Calculated properties

At the PBE+U level, GaTlNi2O5 (space group Cmcm, No. 63) shows a maximum local spin moment of 1.800 μ_B. At the HSEsol level, Li3SbNi2O6 (space group C2/c, No. 15) shows a maximum local spin moment of 1.675 μ_B. Measurements on Li3SbNi2O6 (C2/m) find an ordered moment of 1.62 μB (for Ni, low-temperature neutron powder diffraction). At the PBE+U level, Li2SnMn3O8 (space group Cc) shows a maximum local spin moment of 3.850 μ_B. According to DFT-r2SCAN, CoZnRbF6 (space group Imma, No. 74) has a maximum local spin moment of 3.210 μ_B. According to DFT-r2SCAN, Sr5NiSn3O12 (space group P31m) has a maximum local spin moment of 1.520 μ_B. According to DFT (LDA), FeLiF3 (space group Cmc21, No. 36) (+2.4% isotropic strain within the (001) plane) has a maximum local spin moment of 3.556 μ_B, an E(ε) − E(0) of 4.298 meV/atom and an average in-plane stress (σxx + σyy)/2 (tensile > 0) of 3.421 GPa. At the DFT-r2SCAN level, CrCu2SiO5 (space group P4/nmm, No. 129) shows a maximum local spin moment of 2.820 μ_B. At the DFT-PBE level, YCo4Al4Sn4 (space group I4/mmm) shows a maximum local spin moment of 0.000 μ_B. At the SCAN level, GdB6 (space group Pm-3m, No. 221) (pressure: 2.5 GPa) shows a maximum local spin moment of 6.784 μ_B. In the lab, GdB6 (Pm-3m) at ambient pressure shows an ordered moment of 6.9 μB (for Gd, neutron diffraction). At the DFT-HSE06 level, KEuHfWO6 (space group F-43m) shows a maximum local spin moment of 6.866 μ_B. According to DFT-PBEsol, MnCd2SeTe2 (space group Imm2, No. 44) (-2% isotropic strain within the (001) plane) has a maximum local spin moment of 4.235 μ_B, an E(ε) − E(0) of 3.303 meV/atom and an average in-plane stress (σxx + σyy)/2 (tensile > 0) of -0.866 GPa. According to LDA+U, CoCdTe2 (space group P-4m2, No. 115) has a maximum local spin moment of 2.250 μ_B. At the PBE+U level, MnZnAg2F7 (space group Imma, No. 74) shows a maximum local spin moment of 3.850 μ_B. At the DFT-r2SCAN level, Cr3CdCa2O9 (space group P21/m, No. 11) shows a maximum local spin moment of 2.280 μ_B. According to mBJ, FeCdC2O6 (space group R-3, No. 148) (same cell size and shape as CaCdC2O6) has a maximum local spin moment of 3.780 μ_B. According to DFT-r2SCAN, NiAlF5 (space group C2/m) (+1.6% biaxial strain in the (001) plane, other dimensions held) has a maximum local spin moment of 1.804 μ_B. At the DFT-PBEsol level, CuSeO4 (space group Cmcm) (-1.5% uniaxial strain along [100]) shows a maximum local spin moment of 0.636 μ_B, an E(ε) − E(0) of 1.181 meV/atom and a uniaxial stress (+ tensile, − compressive) of -2.032 GPa. In experiments on CuSeO4 (Pnma), the ordered moment is 0.9 μB (for Cu, give or take 0.1, at 7.2 K, by neutron diffraction, on a powder). At the DFT-PBE level, Fe12Ni8B6Sn3 (space group Fm-3m) shows a maximum local spin moment of 1.960 μ_B. At the DFT-PBEsol level, NbTiO4 (space group Pca21, No. 29) (-1.2% isotropic strain within the (100) plane) shows a maximum local spin moment of 0.364 μ_B. According to PBE+U, MnCuNa4F8 (space group P4/mmm, No. 123) has a maximum local spin moment of 4.640 μ_B. According to PBE+U, MgV2F10 (space group C2/m) has a maximum local spin moment of 0.980 μ_B. At the rSCAN level, β-CrPO4 (+3% isotropic strain within the (001) plane) (remark: not the ground state) shows a maximum local spin moment of 2.865 μ_B. As measured, CrPO4 (Cmcm) has an ordered moment of 2.55 μB (for Cr, give or take 0.1, at 5 K, by neutron diffraction, on a powder). According to DFT-HSE06, orthorhombic VCrO4 has a maximum local spin moment of 2.858 μ_B. Experimentally, it has an ordered moment of 2.1 μB (for Cr, 4.2 K). According to LAK, VOCl (space group Pmmn) (-0.8% biaxial strain in the (001) plane) has a maximum local spin moment of 1.863 μ_B. Measurements on unstrained VOCl (orthorhombic, Pmmn) find an ordered moment of 1.48 μB (for V, 4 K).